Simulation summary

According to r2SCAN, cubic In1 Mg1 Pd1 Ru1 (F-43m, #216) (remark: without LO-TO splitting) has a highest zone-center phonon of 276 cm-1. According to r2SCAN, hexagonal Co1 Mo3 Rh2 (P-6m2, #187) (at p = 8 GPa) (remark: without LO-TO splitting) has a highest zone-center phonon of 244 cm-1. At the PET-MAD-S 1.6 (machine-learned potential) level, orthorhombic Al1 V2 (Cmcm, #63) ((010) plane strained biaxially by +2%) (remark: without LO-TO splitting) shows a highest zone-center phonon of 389 cm-1. At the PET-MAD-S 1.6 (machine-learned potential) level, NiAs-type ScTe (P63/mmc, #194) (-1% strain applied along the [1-100] axis) (remark: without LO-TO splitting) shows a highest zone-center phonon of 221 cm-1. At the PBEsol level, InTe (Fm-3m) (remark: without LO-TO splitting) shows a highest zone-center phonon of 89 cm-1. According to PBEsol, Sc2YAl2N5 (R-3m) (remark: without LO-TO splitting) has a highest zone-center phonon of 703 cm-1. According to r2SCAN+D3(BJ), orthorhombic S3 Sb2 (Pmn21, #31) (remark: without LO-TO splitting) has a highest zone-center phonon of 337 cm-1. At the PBEsol level, cubic Co1 Sn2 (Fm-3m, #225) (+1% biaxial (001) strain at constant perpendicular cell length) (remark: without LO-TO splitting) shows a highest zone-center phonon of 175 cm-1. At the r2SCAN level, orthorhombic La1 Pt2 Sc1 (Amm2, #38) (using the LaYPt2 cell parameters) (remark: without LO-TO splitting) shows a highest zone-center phonon of 152 cm-1. At the r2SCAN level, wurtzite GaP (P63mc) (-1.5% biaxial strain in the (10-10) plane) (remark: without LO-TO splitting) shows a highest zone-center phonon of 390 cm-1. Experimentally, unstrained GaP (F-43m) has a highest zone-centre phonon of 366 cm⁻¹ (300 K, infrared reflectivity). At the PET-OMAD-S (machine-learned potential) level, antiperovskite Y3AlC (remark: without LO-TO splitting) shows a highest zone-center phonon of 346 cm-1. According to r2SCAN, tetragonal Bi1 La2 (I4/mmm, #139) (remark: without LO-TO splitting) has a highest zone-center phonon of 113 cm-1. At the MACE-MPA-0+D3(BJ) (machine-learned potential) level, cubic Pt1 Rb2 (Fm-3m, #225) (remark: without LO-TO splitting) shows a highest zone-center phonon of 72 cm-1. At the r2SCAN level, SiGe4C (P3m1) (+2.25% uniaxial strain along [1-100], other dimensions held) (remark: without LO-TO splitting) shows a highest zone-center phonon of 640 cm-1. At the HSE06 level, orthorhombic In2 S2 Se1 (Immm, #71) (remark: without LO-TO splitting) shows a highest zone-center phonon of 316 cm-1. At the PBEsol level, Ca2MgN2 (C2/m) (on the lattice of Ca2MnN2) (remark: without LO-TO splitting) shows a highest zone-center phonon of 701 cm-1. According to r2SCAN, tetragonal Ba2 F2 Fe1 O2 (I4/mmm, #139) (remark: without LO-TO splitting) has a highest zone-center phonon of 397 cm-1. At the PET-OMat-S (machine-learned potential) level, hexagonal Al1 H1 Na1 P1 (P63mc, #186) (remark: without LO-TO splitting) shows a highest zone-center phonon of 1622 cm-1. According to PBEsol, rhombohedral Al1 S2 Sn1 (R-3m, #166) (remark: without LO-TO splitting) has a highest zone-center phonon of 427 cm-1. At the PET-OMat-S (machine-learned potential) level, trigonal C4 Ge1 Mo1 W2 (P3m1, #156) ((11-20) plane strained biaxially by +1%) (remark: without LO-TO splitting) shows a highest zone-center phonon of 660 cm-1. According to r2SCAN, trigonal Ge1 Si1 Sn1 (P3m1, #156) ((0001) plane strained biaxially by -1%) (remark: without LO-TO splitting) has a highest zone-center phonon of 458 cm-1. At the PBEsol level, orthorhombic C1 Hf1 N2 Ti3 (Imm2, #44) (remark: without LO-TO splitting) shows a highest zone-center phonon of 696 cm-1. At the PET-OMat-S (machine-learned potential) level, BaCo2SbAs (I4mm) (remark: without LO-TO splitting) shows a highest zone-center phonon of 275 cm-1. According to PET-OMat-S (machine-learned potential), trigonal Al1 As1 Ga3 N3 (P3m1, #156) (remark: without LO-TO splitting) has a highest zone-center phonon of 610 cm-1. According to MACE-MPA-0 (machine-learned potential), NdNi4Ag (F-43m) (remark: without LO-TO splitting) has a highest zone-center phonon of 245 cm-1. At the EAM (force field) level, MoSi2-type Au2Al (I4/mmm) (+3% biaxial strain in the (110) plane) (remark: without LO-TO splitting) shows a highest zone-center phonon of 208 cm-1. At the PBEsol level, PbO2 (I41/amd) (-1.5% biaxial strain in the (100) plane) (remark: without LO-TO splitting) shows a highest zone-center phonon of 643 cm-1. As measured, unstrained PbO2 (P42/mnm) has a highest zone-centre phonon of 653 cm⁻¹ (Raman). According to PBEsol, rhombohedral Cl1 Li2 O6 Sc1 (R-3, #148) (remark: without LO-TO splitting) has a highest zone-center phonon of 730 cm-1. According to PBEsol, orthorhombic Ga1 V1 (Cmcm, #63) (using the TaGa cell parameters) (remark: without LO-TO splitting) has a highest zone-center phonon of 262 cm-1. According to r2SCAN, cubic Mg3 O1 Si1 (Pm-3m, #221) (remark: without LO-TO splitting) has a highest zone-center phonon of 445 cm-1. According to r2SCAN, tetragonal Al2 Bi1 Sb1 (P-4m2, #115) (remark: without LO-TO splitting) has a highest zone-center phonon of 331 cm-1. At the HSE06 level, OsRuFe2P8 (C2/m) (+2% uniaxial strain along [001]) (remark: without LO-TO splitting) shows a highest zone-center phonon of 511 cm-1.